When Sr4GeTeI2 [P2/m] is calculated with PBEsol, the formation energy per atom is -1.38 eV per atom.
When Ti6C [Cmmm] is calculated with MACE-MPA-0 (machine-learned potential), the formation energy per atom is -0.19 eV per atom.
We ran PBEsol on SrTiPt [P4/nmm] and found that its formation energy per atom is -0.63 eV per atom.
We ran PBEsol on PdGa2F6 [Fm-3m] and found that its formation energy per atom is -1.40 eV per atom.
When Sr4O3 [P-43m] is calculated with PBEsol (remark: doubtful: two programs disagree under PBEsol), the formation energy per atom is -2.24 eV per atom.
We ran PBEsol on W3Rh2Pt [P3m1] and found that its formation energy per atom is -0.01 eV per atom.
We ran HSE06 on VHf2S3Se3 [P3m1] (remark: doubtful: it includes the strain energy of another functional's geometry) and found that its formation energy per atom is -1.39 eV per atom.
We ran r2SCAN on CuAl4GaO8 [R3m] and found that its formation energy per atom is -2.68 eV per atom.
We ran HSE06 on purple plague (AuAl2) and found that its formation energy per atom is -0.46 eV per atom. Experiment gives it a formation enthalpy of -0.437 eV/atom (298 K).
We ran revTPSS on AgInTe2 (silver indium telluride) [R3m] and found that its formation energy per atom is -0.12 eV per atom. When AgInTe2 (I-42d) is measured, the formation enthalpy is -123 kJ/mol.
We ran HSE06 on PdSn [P63/mmc] and found that its formation energy per atom is -0.63 eV per atom.
When K3Nb2BiO9 [P-3m1] is calculated with MACE-MPA-0 (machine-learned potential), the formation energy per atom is -2.14 eV per atom.
When NiAgAl [Cmcm] is calculated with PET-OMat-S (machine-learned potential), the formation energy per atom is -0.29 eV per atom.
When TiAg [Pmma] is calculated with LDA (remark: doubtful: it includes the strain energy of another functional's geometry), the formation energy per atom is 0.08 eV per atom. As measured, TiAg (P4/nmm) has a formation enthalpy of -3.199 kJ/mol, or -0.01658 eV/atom (powder, direct synthesis calorimetry).
When HfTi3Pd2 [P4mm] is calculated with vdW-DF-cx (remark: doubtful: it includes the strain energy of another functional's geometry), the formation energy per atom is -0.47 eV per atom.
When Ag5Pt [Cmmm] is calculated with PBEsol, the formation energy per atom is 0.00 eV per atom.
We ran optB86b-vdW on Hf2SnPtSe8 [P3m1] (remark: doubtful: it includes the strain energy of another functional's geometry) and found that its formation energy per atom is -0.85 eV per atom.
We ran HSE06 on Sr2PtI [P21/m] and found that its formation energy per atom is -1.22 eV per atom.
We ran GAM on GaVO4 (gallium vanadate) [I-4] and found that its formation energy per atom is -1.89 eV per atom.
When Cd2NH [R-3m] is calculated with PBEsol, the formation energy per atom is 0.54 eV per atom.
When AlB2 (aluminum diboride) [P6/mmm] is calculated with MS-PBEl, the formation energy per atom is -0.05 eV per atom. Measurements on it find a formation enthalpy of -0.231 eV/atom (hexagonal).
When Sr2Ag [I4/mcm] is calculated with PET-OMat-S (machine-learned potential), the formation energy per atom is -0.21 eV per atom.
When CsRbInBr5 [Pmmm] is calculated with PBEsol, the formation energy per atom is -1.47 eV per atom.
When KBiO2 [C2/c] is calculated with r2SCAN+D3(BJ), the formation energy per atom is -1.54 eV per atom.